According to PET-OMat-S (machine-learned potential), ZrPdPt$_7$ (Fmm2) has a V/N of 16.0 Å³ per atom.

At the PET-MAD-S 1.6 (machine-learned potential) level, ordered SnS$_{1.5}$Se$_{0.5}$ (Ima2) (under biaxial strain of -2% in the (001) plane) shows a V/N of 23.7 Å³ per atom.

At the DFT (PBEsol) level, KTlAu$_2$Te$_2$ (C2/m) shows a V/N of 29.6 Å³ per atom.

According to DFT (r2SCAN), CsCl-type ruthenium monosilicide (Pm$\bar{3}$m) has a V/N of 12.3 Å³ per atom.

According to HSE03, Ti4ZnInC2 (P-6m2) has a V/N of 14.3 Å³ per atom.

At the GAM level, ordered In$_{0.5}$Al$_{0.5}$P$_{0.5}$Sb$_{0.5}$ (P222$_1$) shows a V/N of 28.3 Å³ per atom.

According to DFT (PBEsol), BaPd$_2$Cu$_3$ (P6/mmm) has a V/N of 17.1 Å³ per atom.

According to DFT (r2SCAN), Ca$_6$PtAg (Amm2) (uniaxially strained by +1.5% along [010]) has a V/N of 32.5 Å³ per atom.

According to r²SCAN+rVV10, AgSe (C2/m) has a V/N of 21.2 Å³ per atom.

At the r²SCAN+rVV10 level, MgHN (Ama2) shows a V/N of 9.5 Å³ per atom. Experimentally, MgHN (P6/m) has a volume of 11.87 Å³/atom (300 K, diffraction).

At the LAK level, BeOsPb (I4mm) shows a V/N of 16.9 Å³ per atom.

At the PET-OMAD-S (machine-learned potential) level, HfNb2Al (P4/mmm) shows a V/N of 18.1 Å³ per atom.

According to SevenNet-l3i5 (machine-learned potential), ordered RbMg$_{0.5}$Cd$_{0.5}$F$_3$ (Fm$\bar{3}$m) (under biaxial strain of +1.5% in the (001) plane) has a V/N of 16.2 Å³ per atom.

According to DFT (PBEsol), Sr$_3$In$_2$As$_4$ (C2/m) has a V/N of 29.4 Å³ per atom.

At the PET-OMat-S+D3(BJ) (machine-learned potential) level, epsilon-diindium trisulfide shows a V/N of 22.2 Å³ per atom. Experiment gives it a volume of 21.83 Å³/atom (diffraction).

According to PET-OMat-S (machine-learned potential), Hg3SSeTe (Imm2, No. 44) has a V/N of 31.4 Å³ per atom.